According to GFN1-xTB (tight binding), MoWS3Se in Pm, monoclinic (remark: doubtful: it relaxed to a cell whose proportions differ from the given one's by over 8%) has a V/N of 18 Å3/atom.
At the PET-MAD-S 1.6 (machine-learned potential) level, Ga2PN in P-4m2, tetragonal (at 2 GPa) shows a V/N of 15 Å3/atom.
At the DFT (PBEsol) level, RuCoPtNi in P4mm, tetragonal shows a V/N of 12 Å3/atom.
According to DFT (PBE), ordered W0.5Mo0.5O3 in Pmm2, orthorhombic (+1.5% biaxial strain in the (010) plane) has a V/N of 15 Å3/atom.
At the DFT (PBEsol) level, ZrVF6 in I4/mmm shows a V/N of 16 Å3/atom. Measurements on ZrVF6 (Fm-3m) find a volume of 16.74 Å³/atom (diffraction).
According to PET-OMat-S (machine-learned potential), Hf2MoCN2 in P3m1, trigonal (-1% biaxial strain in the (0001) plane) has a V/N of 11 Å3/atom.
At the MEAM (force field) level, C3Si2 in R3m (+1% biaxial strain in the (0001) plane) shows a V/N of 9 Å3/atom.
According to RPBE+D3, corundum-type diindium trioxide in R-3c, rhombohedral has a V/N of 13 Å3/atom. Experimentally, In2O3 (R-3c) has a volume of 12.61 Å³/atom (diffraction).